Calculations on Lu<sub>2</sub>SO<sub>2</sub> [Ima2] with r²SCAN yield a static k value of 14.9. With GGA-PBEsol, we obtain for the cesium thallium oxide CsTlO [P-1] a static k value of 11.6. With PBE+D3(BJ), we obtain for Hf2ZrS4TeSe [Cm] (remark: doubtful) a static k value of 38.9. With GGA-PBEsol, we obtain for Ba<sub>2</sub>F<sub>2</sub>BrI [P4mm] a static k value of 9.6. With r²SCAN, we obtain for Cu<sub>3</sub>TaSe<sub>3</sub>S [R3m] a static k value of 6.7. With GGA-PBEsol, we obtain for Mg<sub>2</sub>GeSiN<sub>4</sub> [Pc] a static k value of 8.9. With GGA-PBEsol, we obtain for ScGaY2N4 [Pm] a static k value of 15.5. Calculations on Cd3Mg2ZnTe6 [P31m] with GGA-PBEsol (remark: doubtful) yield a static k value of 10.0. Calculations on AlNbN2Br2 [Pm] with PBE+D3(BJ) yield a static k value of 16.8. Calculations on ScInF6 [R-3, No. 148] with r²SCAN yield a static k value of 6.4. With PBE+D3(BJ), we obtain for HfZr<sub>3</sub>P<sub>4</sub>I<sub>4</sub> [P3m1] a static k value of 19.3. With GGA-PBEsol, we obtain for Sn<sub>2</sub>SiGeO<sub>8</sub> [Immm] a static k value of 13.4. As measured, ZnS (F-43m) has a static permittivity of 8.1 (zincblende). With GGA-PBE, we obtain for zincblende ZnS [F-43m] a static k value of 9.5. Calculations on Li<sub>4</sub>GeS<sub>4</sub> [Cmcm] with GGA-PBE yield a static k value of 8.6. Calculations on GaIn3O6 [R3] with GGA-PBEsol yield a static k value of 13.8. With GGA-PBEsol, we obtain for the sodium lithium niobium oxide NaLiNb<sub>2</sub>O<sub>6</sub> [R3] a static k value of 40.5. Calculations on MgZnSSe [Cm] with GGA-PBE yield a static k value of 8.8. With GGA-PBE, we obtain for CsKSe3 [Cmc21] (remark: doubtful) a static k value of 9.6. With GGA-PBE, we obtain for the scandium aluminum gallium nitride Sc<sub>2</sub>AlGaN<sub>4</sub> [Cm] a static k value of 64.8. In experiments on RbCl (Fm-3m), the static permittivity is 4.91. Calculations on rock-salt RbCl [Fm-3m] with GGA-PBEsol yield a static k value of 5.4. Calculations on Al<sub>2</sub>GaBAs<sub>4</sub> [P-42m] with GGA-PBEsol (remark: doubtful) yield a static k value of 13.8. Experimentally, HfTiO4 (alloy, Pbcn) has a static permittivity of 33 (293 K, dielectric measurement at 1 kHz). With GGA-PBEsol, we obtain for the hafnium titanium oxide HfTiO<sub>4</sub> [I4<sub>1</sub>md] a static k value of 141.8. Calculations on Si2P2O [Cmc21] with GGA-PBE yield a static k value of 9.8. Calculations on ilmenite CdSnO<sub>3</sub> [R-3] with GGA-PBEsol (remark: doubtful) yield a static k value of 12.5.